Computed values

At the PBEsol level, Ga2AsP (space group Cm) (+2% uniaxial strain along [001]) shows an atomic volume of 22 Å³ per atom.

At the SevenNet-l3i5 (machine-learned potential) level, cubic perovskite BaTiO$_3$ (-2.4% uniaxial strain along [110]) (remark: without LO-TO splitting) shows a maximum zone-center phonon frequency (no LO-TO splitting) of 479 cm^-1. Experimentally, unstrained BaTiO3 (P4mm) has a highest zone-centre phonon of 515 cm⁻¹ (single crystal, Raman).

At the LDA level, Hf2TaC3 (space group C2/m) shows a density of states within about 0.4 eV of the Fermi energy of 0.235 states/eV per atom.

According to PBEsol, Na$_3$Ag$_3$O$_2$I$_2$ (space group P$\bar{4}$m2) (+2% biaxial strain in the (001) plane) has a calculated lowest direct bandgap of 1.458 eV.